Calculated properties

1. double perovskite RuLa₂LiO₆: GGA-PBE (remark: not the ground state) maximum atom-resolved spin moment 1.908 Bohr magnetons; vs experimental value: ordered moment = 2.2 μB (powder, for Ru, neutron diffraction)
2. AgLiCl₂ (R3̄m, No. 166), -1.6% uniaxial strain along [1-100]: optB88-vdW V/N 20 Å3/atom
3. HfAlC2 (P4/mmm): GGA-PBE bulk modulus B 199 GPa
4. Cd₆S₃Se₂Te (Cm, No. 8), -1% uniaxial strain along [001]: GGA-PBEsol (remark: doubtful: the differences between the cells may be largely numerical noise or rounding) harmonic mean of the directional hole effective masses 0.223 m_0
5. ordered Ge₀.₅Si₀.₅O₂ (I4̄m2, No. 119): SevenNet-0 (machine-learned potential) V/N 10 Å3/atom
6. In₂NiSr₂O₆ (Cmce, No. 64): r2SCAN meta-GGA magnetic moment 0.1 μ_B/atom
7. AlFeCo₂ (Cmmm, No. 65): GGA-PBEsol electronic DOS in a window of about ±0.4 eV centered on the Fermi energy 0.512 states/eV per atom, spin polarization ratio near the Fermi energy -7.18 %, maximum atom-resolved spin moment 2.744 Bohr magnetons, relative energy vs. the Cmmm ordering with 50% heteroatomic pairs -3.080 meV per atom; vs experimental value: CoFe0.5Al0.5 (Pm-3m): ordered moment = 2.68 μB (film, 10 nm, for Fe, 300 K, XMCD sum rules)
8. MgSnSTe (R3m, No. 160), -0.5% biaxial strain in the (0001) plane: r²SCAN+rVV10 computed band gap 0.2 eV